Calculated properties

Task: estimate the DFT (PBEsol) result for MoTiN2 in P4/mmm, tetragonal.
Answer: crystal density 7.434 g/cm³, average nearest-neighbour interatomic distance 2.124 Å, cell length a 3.003 Å, c 4.256 Å and Ti-site bond length averaged over the 6 nearest neighbours 2.125 Å

Q: What does DFT (LDA) give for In2AlPSb2 in Imm2, orthorhombic (remark: doubtful: it includes the strain energy of another functional's geometry)?
A: The E_form is -0.1 eV atom⁻¹.

Q: What does DFT (r2SCAN) give for TaRhCo2 in P4/mmm, tetragonal?
A: The E_form is -0.2 eV atom⁻¹.

Task: estimate the CHGNet 0.3.0 (machine-learned potential) result for ScZr2C3 in I4/mmm (+4.5% biaxial strain in the (110) plane).
Answer: atomic volume 14 Å^3/atom

In the lab, unstrained Ta (Im-3m) shows a volume of 18.06 Å³/atom (diffraction).
Task: estimate the optB88-vdW result for α-Ta ((110) plane strained biaxially by +1.5%).
Answer: atomic volume 18 Å^3/atom

Task: estimate the DFT (PBE) result for SnGeSi4N8 in Pm, monoclinic ((001) plane strained biaxially by +0.5%).
Answer: maximum first-shell Ge–neighbour separation r_max 1.906 Å and out-of-plane strain ε_⊥ for the (001) orientation -0.348 %

Q: What does mBJ give for GeSi2 in C2/c, monoclinic (remark: doubtful)?
A: The CBM effective mass is 0.32 m_e.

Q: What does DFT (PBEsol) give for Ga3AlO6 in Cm (+1% uniaxial strain along [010])?
A: The direction-averaged hole mass m_h (harmonic mean) is 3.986 m_e, the ΔE vs. the undeformed cell is 0.816 meV per atom and the uniaxial stress (tension positive) is 2.714 GPa.

Task: estimate the DFT (PBE) result for CoPd in C2/m (+0.5% biaxial strain in the (100) plane).
Answer: atomic volume 13 Å^3/atom

Q: What does SevenNet-l3i5+D3(BJ) (machine-learned potential) give for Al4As3Sb in Cm, monoclinic ((010) plane strained biaxially by -0.5%)?
A: The ΔE vs. the undeformed cell is 0.454 meV per atom and the average in-plane normal stress (+ tensile, − compressive) is -0.584 GPa.

Q: What does MACE-MPA-0 (machine-learned potential) give for Ba3ZrHf2O9 in P4/mmm, tetragonal (remark: without LO-TO splitting)?
A: The maximum zone-center phonon frequency (no LO-TO splitting) is 736 1/cm.

Q: What does PET-MAD-S 1.6 (machine-learned potential) give for ThCr2Si2-type BaPd2As2 ((001) plane strained biaxially by +1.2%)?
A: The atomic volume is 21 Å^3/atom.

Q: What does PET-OMat-S (machine-learned potential) give for HgZnBiI in P3m1, trigonal?
A: The E_form is -0.1 eV atom⁻¹.

Q: What does r2SCAN+rVV10 give for Sc3InAlN5 in R3m, rhombohedral?
A: The atomic volume is 11 Å^3/atom.

Task: estimate the DFT (PBEsol) result for Ag6TeSe5 in P3m1, trigonal (uniaxially strained by +0.75% along [0001]).
Answer: mean ε_trans -0.235 %

Q: What does DFT (r2SCAN) give for Fe5BiO8 in R-3m?
A: The largest atomic spin magnetic moment is 3.930 μ_B.